Cs2NaFeF6 (Fm-3m): calculated and measured properties

Volume. Calculations give 16.46 Å³/atom with DFT-PBEsol, 17.51 Å³/atom with DFT-PBE, 17.03 Å³/atom with DFT-HSE06, 17.5 Å³/atom with CHGNet 0.3.0 (machine-learned potential), 16.97 Å³/atom with PBE+U, 16.55 Å³/atom with DFT-r2SCAN, 17.5 Å³/atom with MACE-MPA-0+D3(BJ) (machine-learned potential), 16.58 Å³/atom with optB88-vdW, 17.49 Å³/atom with PET-OMat-S (machine-learned potential), 17.46 Å³/atom with SevenNet-0 (machine-learned potential), 17.36 Å³/atom with SevenNet-l3i5 (machine-learned potential), 17.15 Å³/atom with TPSS, 15.25 Å³/atom with DFT (LDA) and 16.58 Å³/atom with r2SCAN+U. In the lab it is 16.68 Å³/atom (diffraction).

Lattice constant a. Calculations give 8.481 Å with DFT (LDA), 8.7 Å with DFT-PBEsol and 8.799 Å with DFT-HSE06. Measurements give 8.739 Å (diffraction).